First-principles data

r²SCAN gives SrAlGe [No. 187] a shear modulus of 39 GPa and a Young's modulus of 94 GPa.
HSE predicts that BeGaAsTe [No. 1] has a theoretical band gap of 2.1 eV.
r²SCAN gives HfAuAl [No. 156] a formation energy of -0.6 eV per atom.
r2SCAN+U predicts that Pb2MnSiO6 [C2/c] has a formation energy of -2.1 eV per atom.
GGA-PBE predicts that ZrV4N5 [No. 166] has a volume of 9 Å³ per atom.
r²SCAN predicts that LaAuCN2 [P21/m] has a formation energy of -0.8 eV per atom.
r²SCAN predicts that KCaSb [No. 129] has a volume of 39 Å³ per atom.
r²SCAN predicts that wurtzite-kesterite Cu2ZnSiS4 has a shear modulus of 39 GPa and a Young's modulus of 101 GPa.
r2SCAN+U gives LiCoPO4 [Pc] (element: Li) a mean binding energy of the Li of 4.50 eV per atom, a mean voltage for removing all the Li of 4.50 V, a swelling with the Li, against the emptied crystal of 10.3 %, an energy above rivals with all the Li removed of 81 meV per atom and a mean voltage of taking out all its Li of 4.50 V.
GGA-PBE gives LiAl [No. 194] a density of 1.70 g/cm³, a cohesive energy of 2.61 eV/atom and a states at Fermi level of 0.15 per eV per atom. Experiment gives LiAl (δ, cubic, Fd-3m) a density of 1.725 g/cm³.
r²SCAN predicts that MnNi5Cu3Zn [No. 8] has a formation energy of -0.1 eV per atom.
r2SCAN+rVV10 gives CuInSnS4 [Imma] a formation energy of -0.6 eV per atom.
r2SCAN+U gives MgMn2PdO6 [Cmmm] a theoretical band gap of 0.0 eV.
r²SCAN gives the (100) surface plane of C15 LuRh2 a surface energy of 2.0 J/m².
r²SCAN predicts that AuI [No. 138] has a volume of 35 Å³ per atom. In the lab, AuI (P42/ncm) shows a volume of 32.48 Å³/atom (diffraction).
r2SCAN+rVV10 gives BiAu3I6 [No. 148] a density of 7.04 g/cm³, an energy above competing phases of 43 meV/atom and a cohesive energy of 2.45 eV/atom.
r2SCAN+rVV10 predicts that stannite-type Ag2ZnSnS4 has a density of 4.86 g/cm³, an energy above competing phases of 27 meV/atom and a cohesive energy of 3.44 eV/atom. Experimentally, Ag2ZnSnS4 (pirquitasite, I-4) has a density of 4.822 g/cm³ (X-ray density, natural mineral).
GGA-PBE predicts that Li3Mn2GeP [P4mm] has a lead of the best altermagnetic order over the best other of 3.3 meV per magnetic atom, a mean altermagnetic splitting of 0.106 eV, a largest altermagnetic splitting of 0.61 eV and a spin polarisation of a current along its best direction of 16 %.
GGA-PBE predicts that Fe4BeP [No. 97] has a magnetic moment of 1.3 μB per atom.
r²SCAN gives LiFePdF6 [P42nm] a formation energy of -2.3 eV per atom.
r2SCAN+U gives RaMnO2 [No. 14] a volume of 18 Å³ per atom.
r²SCAN predicts that MoAs3 [No. 11] has a formation energy of 0.0 eV per atom.
r²SCAN gives ThPtGe [No. 216] a density of 11.43 g/cm³, an energy above competing phases of 122 meV/atom and a cohesive energy of 6.25 eV/atom.
a Pourbaix diagram (r2SCAN+U, with tabulated energies of ions and oxides) predicts that Ni12Fe11TiO32 [No. 160] has a largest share of its atoms other than O and H that dissolve or leave as gas at pH 14 from 0.6 to 1.5 V of 27 %, a volume of the solids with oxygen that it turns into where it is least stable at pH 14 from 0.6 to 1.5 V, over its own of 0.8 and a largest driving force to decompose in water at pH 14 from 0.6 to 1.5 V of 0.05 eV per atom.
r²SCAN gives LaRh2Sb2 [P4/nmm] a largest atomic moment of 0.40 μB, a magnetisation of 0.00 T, a size of the spin polarisation at Fermi level of 0.0 % and a lead of parallel spins over the best other order of 0.0 meV per magnetic atom.
r2SCAN+rVV10 predicts that Sc2CBrCl [P3m1] has a density of 3.80 g/cm³, an energy above competing phases of 3 meV/atom and a cohesive energy of 5.49 eV/atom.
r²SCAN gives Ni2Si [No. 36] a magnetic moment of 0.0 μB per atom.
r2SCAN+rVV10 predicts that CuAlP2S6 [P-31c] has a volume of 19 Å³ per atom.
r2SCAN+D4 predicts that AsClF6 [No. 1] has a magnetic moment of 0.0 μB per atom.
GGA-PBE gives Lu3Pt5Al [No. 189] (no spin) a volume of 19 Å³ per atom.
HSEsol predicts that SnGe2Se6 [No. 43] has a volume of 30 Å³ per atom.
GGA-PBE gives SmRhBi [No. 62] (remark: 4f moments left out) a magnetic moment of 0.0 μB per atom.